{"formula": "Cu₃Ga", "sg": "I4/mmm", "xc": "DFT-r2SCAN", "remark": "without LO-TO splitting", "maximum zone-center phonon frequency (no LO-TO splitting) [cm^-1]": 233}
{"formula": "In₂SnPb", "sg": "I-4m2", "case": "-2% uniaxial strain along [010]", "xc": "DFT-r2SCAN", "remark": "without LO-TO splitting", "maximum zone-center phonon frequency (no LO-TO splitting) [cm^-1]": 98}
{"formula": "Ta₃Mo₅", "sg": "C2", "xc": "EAM (force field)", "remark": "without LO-TO splitting", "maximum zone-center phonon frequency (no LO-TO splitting) [cm^-1]": 253}
{"formula": "Zr₄Ta₄AgAu₃", "sg": "I4mm", "xc": "DFT-r2SCAN", "remark": "without LO-TO splitting", "maximum zone-center phonon frequency (no LO-TO splitting) [cm^-1]": 197}
{"formula": "LiGaO2", "sg": "I-42d", "xc": "r²SCAN+D3(BJ)", "remark": "without LO-TO splitting", "maximum zone-center phonon frequency (no LO-TO splitting) [cm^-1]": 713}
{"formula": "ceria (CeO₂)", "sg": "Fm-3m", "case": "-0.75% uniaxial strain along [001]", "xc": "DFT-PBEsol", "remark": "without LO-TO splitting", "maximum zone-center phonon frequency (no LO-TO splitting) [cm^-1]": 447, "experiment": "unstrained CeO2 (fluorite, Fm-3m): highest zone-centre phonon = 465 cm⁻¹"}
{"formula": "CsPbGaCl6", "sg": "P312", "xc": "DFT-r2SCAN", "remark": "without LO-TO splitting", "maximum zone-center phonon frequency (no LO-TO splitting) [cm^-1]": 273}
{"formula": "RbAgH3", "sg": "I4/mmm", "xc": "DFT-r2SCAN", "remark": "without LO-TO splitting", "maximum zone-center phonon frequency (no LO-TO splitting) [cm^-1]": 1630}
{"formula": "CdSe", "sg": "P42/mnm", "case": "+2.4% shear strain between [110] and [001]", "xc": "DFT-r2SCAN", "remark": "without LO-TO splitting", "maximum zone-center phonon frequency (no LO-TO splitting) [cm^-1]": 191}
{"formula": "ZrTa₃Cr₈", "sg": "P-4m2", "xc": "DFT-r2SCAN", "remark": "without LO-TO splitting", "maximum zone-center phonon frequency (no LO-TO splitting) [cm^-1]": 402}
{"formula": "MoPd₃", "sg": "Pmmn", "xc": "SevenNet-0 (machine-learned potential)", "remark": "without LO-TO splitting", "maximum zone-center phonon frequency (no LO-TO splitting) [cm^-1]": 190}
{"formula": "InAl₄P₂Sb₃", "sg": "R3m", "xc": "DFT-PBEsol", "remark": "without LO-TO splitting", "maximum zone-center phonon frequency (no LO-TO splitting) [cm^-1]": 418}
{"formula": "Mn₆N", "sg": "P-31m", "case": "+1.6% biaxial strain in the (0001) plane, other dimensions held", "xc": "DFT-HSE06", "remark": "without LO-TO splitting", "maximum zone-center phonon frequency (no LO-TO splitting) [cm^-1]": 624}
{"formula": "hydrogen (H)", "sg": "Pa-3", "case": "at 4 GPa", "xc": "HSE06+D3", "remark": "without LO-TO splitting", "maximum zone-center phonon frequency (no LO-TO splitting) [cm^-1]": 4385, "experiment": "H2 (P63/mmc) at ambient pressure: highest zone-centre phonon = 4150 cm⁻¹ (coherent Raman spectroscopy of the Q1(0) vibron)"}
{"formula": "Li₂Cu", "sg": "I4/mmm", "xc": "SevenNet-l3i5 (machine-learned potential)", "remark": "without LO-TO splitting", "maximum zone-center phonon frequency (no LO-TO splitting) [cm^-1]": 323}
{"formula": "BaLaI₅", "sg": "C2/c", "xc": "DFT-HSE06", "remark": "without LO-TO splitting", "maximum zone-center phonon frequency (no LO-TO splitting) [cm^-1]": 137}
{"formula": "MgPb₄Se₂Te₃", "sg": "R3m", "xc": "PET-OMat-S (machine-learned potential)", "remark": "without LO-TO splitting", "maximum zone-center phonon frequency (no LO-TO splitting) [cm^-1]": 229}
{"formula": "HfNbSe₃Te", "sg": "P3m1", "xc": "rVV10", "remark": "without LO-TO splitting", "maximum zone-center phonon frequency (no LO-TO splitting) [cm^-1]": 263}
{"formula": "Ni₂TaAl₃", "sg": "Cmmm", "case": "on the lattice of Ti2TaAl3", "xc": "DFT-HSE06", "remark": "without LO-TO splitting", "maximum zone-center phonon frequency (no LO-TO splitting) [cm^-1]": 306}
{"formula": "cubic Laves phase NbCo₂", "xc": "DFT-PBEsol", "remark": "without LO-TO splitting", "maximum zone-center phonon frequency (no LO-TO splitting) [cm^-1]": 367}
{"formula": "chalcopyrite copper gallium diselenide", "case": "+1.6% uniaxial strain along [100], other dimensions held", "xc": "DFT-HSE06", "remark": "without LO-TO splitting", "maximum zone-center phonon frequency (no LO-TO splitting) [cm^-1]": 242, "experiment": "unstrained CuGaSe2 (chalcopyrite, I-42d): highest zone-centre phonon = 273 cm⁻¹ (single crystal, E mode, Raman)"}
{"formula": "Ti2Ag3", "sg": "C2/m", "xc": "DFT-r2SCAN", "remark": "without LO-TO splitting", "maximum zone-center phonon frequency (no LO-TO splitting) [cm^-1]": 225}
{"formula": "BeZn₂Se₃", "sg": "Imm2", "xc": "DFT-r2SCAN", "remark": "without LO-TO splitting", "maximum zone-center phonon frequency (no LO-TO splitting) [cm^-1]": 484, "experiment": "BeZn2Se3 (alloy, F-43m): highest zone-centre phonon = 466 cm⁻¹ (Raman backscattering)"}
{"formula": "MgZn₃Se₃Te", "sg": "P3m1", "xc": "PET-MAD-S 1.6 (machine-learned potential)", "remark": "without LO-TO splitting", "maximum zone-center phonon frequency (no LO-TO splitting) [cm^-1]": 314}